Computed values

- Sn₃MgO₄ [I4mm]: r²SCAN+D3(BJ) lattice parameter along the a axis 5.379 Å, lattice constant c 9.291 Å, density ρ 5.491 g/cc, average nearest-neighbour interatomic distance 2.071 Å, mean interlayer distance 4.646 Å
- Cu3Au-type LiAu₃: MS2 (remark: doubtful) N(E) within ~0.4 eV of E_F 0.241 states/eV per atom
- Co₂Fe [P-3m1]: PET-OMat-S (machine-learned potential) formation energy 0.04 eV/atom
- MnPS₃, neutral P vacancy (VP) in a sheet, supercell of 30 atoms: DFT-PBE (remark: not the ground state) work function 5.19 eV
- alpha-Al₃Y: DFT-PBE formation energy -0.45 eV/atom; vs experiment: formation enthalpy = -186 kJ/mol (give or take 0.019, at 298 K, by high-temperature Calvet calorimetry)
- Ge3SeS5 [C2]: DFT-PBE ΔH_mix relative to GeSe₂ (Fdd2) and GeS₂ (Fdd2) 1.246 meV/atom
- Si₆CGe₅ [P3m1], neutral Si vacancy (VSi) (site 3 of 6), 36-atom simulation cell, with respect to the elemental phases: DFT-PBE ΔE_f 2.15 eV
- Pd₂Pt [P-3m1], Ru incorporated on the Pd sublattice (RuPd) (next to 12 Pd), 1 of 16 replaced: DFT (LDA) (remark: doubtful) N(E) within ~0.4 eV of E_F 1.565 states/eV per atom
- chalcostibite CuSbS2 [Pnma], Mn substituting for Cu, 1 in 8: DFT-PBEsol net magnetic moment of the simulation cell (spin only) 4.073 μ_B, highest spin magnetic moment among all atomic sites 3.525 μ_B
- PtTe [R-3m], neutral Te vacancy (VTe), supercell size: 28 atoms, chemical potential limit: Te-rich: DFT-PBE (remark: doubtful: it includes the strain energy of another functional's geometry) ΔE_f 1.88 eV
- wurtzite AlN [P63mc]: DFT-PBE cell volume per atom 10.6 Å^3/atom; vs experiment: volume = 10.43 Å³/atom (diffraction)
- Li₆SbAsO₈ [P2], neutral Li vacancy (VLi) (site 3 of 6), supercell of 32 atoms: DFT-PBEsol mean outward displacement of first-shell atoms from the defect site 0.062 Å, maximum host-atom displacement 0.085 Å
- (110) rock-salt NiH surface, film 6.5 angstroms in thickness: DFT-r2SCAN N(E) within ~0.2 eV of E_F 0.608 states/eV per atom
- (100) ZrSiO₄ surface [I-4m2], film 3.8 angstroms in thickness: rigid-ion Morse (force field) γ_surf 1.64 J m⁻²
- cubic TiBaO₃ [Pm-3m]: DFT-PBEsol bulk modulus 180 GPa; vs experiment: bulk modulus = 200 GPa (cubic perovskite)
- Ni2GeSi [Pmc21], (010) surface, 11.5 Å film: DFT-PBE γ_surf 1.89 J m⁻²
- (010) TaHf₂C₃ surface [Immm], film 9.1 angstroms in thickness: PET-OMAD-S (machine-learned potential) γ_surf 1.87 J m⁻²
- ordered Cd₀.₅Mg₀.₅S [P3m1]: SCAN calculated direct band gap 2.485 eV
- Ga₄PAs₂Sb [I-4], Sn incorporated on the Sb sublattice (SnSb), 1 of 4 replaced: DFT-PBEsol (remark: doubtful) net magnetic moment of the simulation cell (spin only) 0.215 μ_B, highest spin magnetic moment among all atomic sites 0.046 μ_B
- Si₂CGe [P6₃mc], N incorporated on the C sublattice (NC), 1 of 8 replaced: DFT-PBEsol (remark: doubtful) ΔE_sub -0.25 eV
- (11-20) theta-TaN surface [P-6m2], film 5.9 angstroms in thickness: DFT-r2SCAN work function 4.54 eV; vs experiment: TaN (phase not stated): work function = 4.3 eV (film, approximate, gate metal)
- (100) Rb₂S₃ surface [Cmc2₁], film 14.7 angstroms in thickness: HSE06@PBE calculated band gap 2.44 eV
- SnCd₂Li₄GeS₈ [Pm]: DFT-r2SCAN (remark: doubtful: it includes the strain energy of another functional's geometry) formation energy -1.03 eV/atom
- (11-20) ScLiS₂ surface [R-3m], film 5.5 angstroms in thickness: DFT-PBE EA 3.85 eV
- Al₈Pb₃In [P-3m1]: MACE-MPA-0 (machine-learned potential) cell volume per atom 22.3 Å^3/atom
- PbSnSe2 [P1], neutral Se-on-Pb antisite (site 3 of 3), 24-atom cell, from the pure elements: DFT-r2SCAN (remark: doubtful: it includes the strain energy of another functional's geometry) ΔE_f 2.33 eV
- metacinnabar (HgS), (110) surface plane, film 22.9 angstroms in thickness: PBEsol+D3(BJ) EA 5.41 eV
- (110) LiSi₂N₃ surface [Cmc2₁], film 4.6 angstroms in thickness: PBE+D3(BJ) EA 1.95 eV
- ordered Ge₀.₅Si₀.₅O₂ [P-42₁m], neutral Ge vacancy (VGe), supercell of 24 atoms: DFT-PBEsol mean outward displacement of first-shell atoms from the defect site 0.079 Å, maximum host-atom displacement 0.106 Å
- YScN2 [P4/mmm], O substituting for N (next to 4 Sc and 2 Y), 1 in 16: TPSS (remark: doubtful: it includes the strain energy of another functional's geometry) ΔE_sub -3.21 eV
- Zn₂ThLa₃ [Fmm2]: DFT-PBEsol bulk modulus 51 GPa
- SnAl₂Ga₂O₈ [C2/m]: DFT-HSE06 calculated largest spacing between adjacent energy levels near the Fermi level 4.842 eV, calculated E_gap (HOMO-LUMO) 4.842 eV